Formula & Symmetry & Case & Theory & Remark & Result & experimental value \\
\hline
Sn$_{2}$CN$_{4}$ & No. 41 & - & DFT-PBEsol & without LO-TO splitting & top optical phonon 2157 cm⁻¹ & - \\
PtS (platinum monosulfide) & No. 131 & - & DFT-r2SCAN & - & lowest optical phonon at the zone centre (negative if imaginary) 108.1 cm⁻¹; mean lattice thermal conductivity at 300 K 71.27 W/(m K); lattice thermal conductivity across the c axis at 300 K 71.85 W/(m K); lattice thermal conductivity along the c axis at 300 K 70.09 W/(m K); mean lattice thermal conductivity at 300 K with a single isotope of each element 74.90 W/(m K) & - \\
BiLaO$_{2}$Se & No. 11 & uniaxially strained by -3% along [001] & DD-r²SCANH & - & computed smallest direct gap 3.809 eV & - \\
GaLaAlCa & No. 216 & - & DFT-PBEsol & - & energy of formation -0.39 eV per atom & - \\
BaCsBr$_{3}$ & No. 167 & - & B3LYP & - & computed band gap 5.73 eV & - \\
ScFrTe$_{2}$ & No. 194 & - & DFT-HSE06 & without LO-TO splitting & top optical phonon 246 cm⁻¹ & - \\
B$_{3}$N$_{2}$Sb & No. 155 & - & TPSS & - & hole mass (harmonic mean over directions) 1.507 m_e & - \\
MnCo2Sn & Fm-3m & +3% uniaxial strain along [110] & DFT (LDA) & - & computed band gap 0.00 eV & - \\
PdPtRhNb & No. 119 & - & DFT-r2SCAN & - & computed band gap 0.00 eV & - \\
InV$_{2}$ & No. 139 & - & DFT-PBEsol & - & density of states within about 0.2 eV of the Fermi level 0.705 states/eV per atom; mean Fermi velocity 3.465 10⁵ m/s & - \\
AlB$_{2}$N$_{3}$ & No. 186 & under biaxial strain of -0.5% in the (0001) plane & DFT-PBEsol & without LO-TO splitting & top optical phonon 1240 cm⁻¹ & - \\
chalcopyrite CuInS2 & I-42d & - & DFT-PBEsol & without LO-TO splitting & top optical phonon 319 cm⁻¹ & highest zone-centre phonon = 328 cm⁻¹ (infrared spectroscopy) \\
CuC2NH2I & P-1 & - & HSE06+D3 & - & volume 15.4 Å³ per atom & - \\
ordered NbW$_{0.5}$Mo$_{1.5}$ & No. 35 & - & PET-OMAD-S (machine-learned potential) & - & energy of formation -0.02 eV per atom & - \\
half-Heusler IrTaGe & - & - & DFT-r2SCAN & - & volume 17.9 Å³ per atom & - \\
Ti2TaNbC4 & Pmm2 & - & vdW-DF3-opt1 & - & energy of formation -0.87 eV per atom & - \\